First-principles data

With r²SCANh, we obtain for tetragonal AuI [No. 138] an a-axis length of 4.462 Å and a unit cell dimension c of 14.156 Å. When it is measured, a = 4.35 Å (AuI type, tetragonal). With B3LYP, we obtain for cubic FeS₂ a static dielectric constant κ of 9.9. In the lab, FeS2 (Pa-3) shows a static permittivity of 24.11. With r²SCAN+D3, we obtain for half-Heusler TiCoSn a ΔEf of -0.30 eV atom⁻¹. Calculations on orthorhombic CsPbBr₃ with HSE06, corrected for spin-orbit coupling yield a computed Eg (direct) of 1.57 eV. With revTPSS, we obtain for orpiment (As₂S₃) [No. 14] a ΔEf of -0.14 eV atom⁻¹. Measurements on it find a formation enthalpy of -22.156 kcal/mol (orpiment, 298 K). Calculations on defect chalcopyrite HgIn₂Te₄ [No. 82] with r²SCANh yield a computed electronic band gap of 1.44 eV. As measured, it has a band gap of 0.86 eV. Calculations on wurtzite-stannite Cu₂CdGeS₄ (structure from r2SCAN relaxation) with B3LYP yield a computed electronic band gap of 1.93 eV. As measured, it has a band gap of 2.05 eV (orthorhombic wurtzite-like, quoted from earlier experiment). Calculations on orthorhombic CuSCN [No. 61] with B3LYP yield a volume per atom of 18.0 A^3/atom. Measurements on it find a volume of 16.53 Å³/atom (diffraction). Calculations on antifluorite Na₂Se [No. 225] (geometry from r2SCAN plus rVV10 nonlocal correlation) with DD-r²SCANH with spin-orbit coupling yield a computed Eg (direct) of 4.07 eV. With r²SCAN+rVV10, corrected for spin-orbit coupling, we obtain for Pd(IO3)2 [Pbca] a ΔEf of -0.34 eV atom⁻¹. Calculations on BeTe [F-43m] with HSE06+D3 yield a ΔEf of -0.45 eV atom⁻¹. With PBE+D3, we obtain for α-AgGaO2 [R-3m] an elastic constant C33 of 413 GPa, an elastic constant C44 of 14.3 GPa and an elastic constant C66 of 75.6 GPa. With revPBE+D3, we obtain for L21 Ni₂HfAl a volume per atom of 13.6 A^3/atom. With AM05, we obtain for Mg3Cd [P63/mmc] a volume per atom of 21.3 A^3/atom. With B3LYP, we obtain for monoclinic LiNb₃O₈ [No. 14] a static dielectric constant κ of 36.9. As measured, LiNb3O8 (P21/c) has a static permittivity of 34 (ceramic, at microwave frequency). With revTPSS, we obtain for ilmenite NiTiO₃ [No. 148] a ΔEf of -2.13 eV atom⁻¹. Measurements on it find a formation enthalpy of -287.35 kcal/mol (298 K).